First-principles data

crystal & space group & experimental value & functional & remark & B/G ratio & longitudinal sound velocity v$_L$ [km/s] & speed of sound (transverse waves) [km/s] & mean sound velocity v$_m$ [km/s] & Debye temperature (Θ$_D$) [K] & minimal lattice thermal conductivity (k$_{min}$) [W m⁻¹ K⁻¹] \\
\hline
Mn$_2$NiTe$_4$ & Fd-3m & - & r²SCAN & metallic, and in good metals electrons carry most of the heat & 2.47 & 3.53 & 1.81 & 2.03 & 206 & 0.46 \\
Ti$_2$CuSe$_4$ & C2/m & - & r²SCAN & metallic, and in good metals electrons carry most of the heat & 1.93 & 4.41 & 2.44 & 2.72 & 301 & 0.71 \\
CdErCsTe$_3$ & Cmcm & - & r2SCAN+rVV10 & - & 1.50 & 2.66 & 1.58 & 1.75 & 157 & 0.29 \\
W$_3$V$_4$Nb$_2$ & P-3m1 & - & r²SCAN & metallic, and in good metals electrons carry most of the heat & 5.64 & 4.94 & 1.87 & 2.12 & 256 & 0.79 \\
Ir$_6$ZrSi$_4$ & P-6m2 & - & r²SCAN & metallic, and in good metals electrons carry most of the heat & 2.58 & 5.41 & 2.73 & 3.07 & 375 & 1.0 \\
InLa$_3$O$_3$ & C2/m & - & r²SCAN & metallic, and in good metals electrons carry most of the heat & 2.18 & 4.53 & 2.42 & 2.70 & 284 & 0.65 \\
InCu$_2$Gd$_2$ & P4/mbm & - & r²SCAN & metallic, and in good metals electrons carry most of the heat & 2.01 & 3.81 & 2.09 & 2.33 & 249 & 0.57 \\
Zn$_2$Ag$_4$Ba$_3$ & C2/m & - & r²SCAN & metallic, and in good metals electrons carry most of the heat & 2.98 & 2.88 & 1.38 & 1.56 & 150 & 0.33 \\
SnNi$_9$Zr$_2$ & P4/mmm & - & r²SCAN & metallic, and in good metals electrons carry most of the heat & 2.05 & 5.84 & 3.17 & 3.54 & 452 & 1.2 \\
Ti3TaMn & C2/m & - & r²SCAN & metallic, and in good metals electrons carry most of the heat & 2.77 & 5.33 & 2.63 & 2.95 & 351 & 0.94 \\
rock-salt PbSe & Fm-3m & longitudinal speed of sound 3200 m/s (300 K, ultrasonic pulse-echo), transverse speed of sound 1.75 km/s (300 K, ultrasonic pulse-echo), mean speed of sound 1.805 km/s (polycrystal, 295 K, ultrasonic pulse-echo), Debye temperature 138 K (cubic, single crystal) & r2SCAN+rVV10 & - & 1.78 & 3.40 & 1.93 & 2.14 & 208 & 0.43 \\
MnTa$_2$ & I4/mmm & - & r²SCAN & metallic, and in good metals electrons carry most of the heat & 2.13 & 5.07 & 2.73 & 3.05 & 364 & 0.94 \\
hafnium oxide & C2/m & HfO2 (P21/c): Debye temperature 484 K (polycrystal, from elastic constants, from sonic-resonance elastic moduli) & r²SCAN & - & 3.30 & 5.66 & 2.63 & 2.96 & 361 & 1.0 \\
PtFe$_8$Ta$_3$ & R3m & - & r²SCAN & metallic, and in good metals electrons carry most of the heat & 1.90 & 5.21 & 2.90 & 3.23 & 407 & 1.1 \\
SnZn$_2$Zr & P4/mmm & - & r²SCAN & metallic, and in good metals electrons carry most of the heat & 1.63 & 4.89 & 2.84 & 3.16 & 358 & 0.85 \\
MnRh4Al3 & Pmmm & - & r²SCAN & metallic, and in good metals electrons carry most of the heat & 1.81 & 6.46 & 3.64 & 4.05 & 508 & 1.4 \\
GaNa$_3$P$_2$ & Ibam & - & r²SCAN & - & 1.88 & 4.33 & 2.42 & 2.69 & 283 & 0.64 \\
Ga$_3$Ba$_4$Ge & Pmm2 & - & r²SCAN & metallic, and in good metals electrons carry most of the heat & 1.61 & 3.04 & 1.77 & 1.96 & 178 & 0.34 \\
Al$_4$Y$_3$ & Immm & - & r²SCAN & metallic, and in good metals electrons carry most of the heat & 1.33 & 5.98 & 3.67 & 4.05 & 424 & 0.91 \\
Al$_4$MnSr & Pmma & - & r²SCAN & metallic, and in good metals electrons carry most of the heat & 1.26 & 5.65 & 3.50 & 3.86 & 425 & 0.96 \\
NbNaS$_6$ & Cc & - & r²SCAN & - & 1.99 & 3.65 & 2.00 & 2.23 & 238 & 0.55 \\
IrMn$_5$V$_6$ & Immm & - & r²SCAN & metallic, and in good metals electrons carry most of the heat & 1.30 & 5.39 & 3.32 & 3.66 & 458 & 1.2 \\
AgMo3O6(PO4)2 & P21/m & - & r2SCAN+U & - & 2.64 & 4.70 & 2.36 & 2.64 & 336 & 0.95 \\
LaB2O4F & Pbca & - & r²SCAN & - & 2.38 & 5.61 & 2.91 & 3.25 & 424 & 1.2 \\